DFT results

With r2SCAN, we obtain for Mo2Co [I4/mcm] a density of 10.04 g/cm3, an average nearest-neighbor distance of 2.478 angstrom, a cell parameter a of 5.904 angstrom, a lattice constant c of 4.761 angstrom and a ⟨d⟩ from the Mo site to its 15 NNs of 2.871 angstrom.
Calculations on Ag$_2$Cu$_3$Sr [P6/mmm] with r2SCAN yield a density of 7.567 g/cm3, an average nearest-neighbor distance of 2.725 angstrom, a cell parameter a of 5.419 angstrom, a lattice constant c of 4.263 angstrom and a ⟨d⟩ from the Cu site to its 8 NNs of 2.677 angstrom.
Calculations on RbSeTeY [R3m] with r2SCAN yield a density of 4.652 g/cm3, an average nearest-neighbor distance of 3.102 angstrom, a cell parameter a of 4.364 angstrom, a lattice constant c of 24.73 angstrom and a ⟨d⟩ from the Rb site to its 6 NNs of 3.543 angstrom.
Calculations on LaPd2Ga3 [P6/mmm] with r2SCAN yield a density of 8.467 g/cm3, an average nearest-neighbor distance of 2.742 angstrom, a cell parameter a of 5.431 angstrom, a lattice constant c of 4.307 angstrom and a ⟨d⟩ from the Pd site to its 6 NNs of 2.664 angstrom. Experimentally, it has a = 5.444, c = 4.276 Å (diffraction).
With HSE06, we obtain for Ca$_3$NP [P6$_3$/mmc] a density of 2.569 g/cm3, an average nearest-neighbor distance of 2.490 angstrom, a cell parameter a of 6.515 angstrom, a lattice constant c of 5.809 angstrom and a ⟨d⟩ from the P site to its 12 NNs of 3.388 angstrom.
Calculations on TaWSiC3 [P3m1] with r2SCAN yield a density of 9.586 g/cm3, an average nearest-neighbor distance of 1.980 angstrom, a cell parameter a of 3.185 angstrom, a lattice constant c of 8.457 angstrom and a ⟨d⟩ from the W site to its 4 NNs of 2.056 angstrom.
Calculations on HfSe [P$\bar{6}$m2] with r2SCAN yield a density of 11.06 g/cm3, an average nearest-neighbor distance of 2.717 angstrom, a cell parameter a of 3.516 angstrom, a lattice constant c of 3.612 angstrom and a ⟨d⟩ from the Hf site to its 6 NNs of 2.717 angstrom.
With PBEsol, we obtain for GaPt$_2$V [Fm$\bar{3}$m] a density of 14.52 g/cm3, an average nearest-neighbor distance of 2.667 angstrom, a cell parameter a of 6.159 angstrom and a ⟨d⟩ from the Pt site to its 8 NNs of 2.667 angstrom.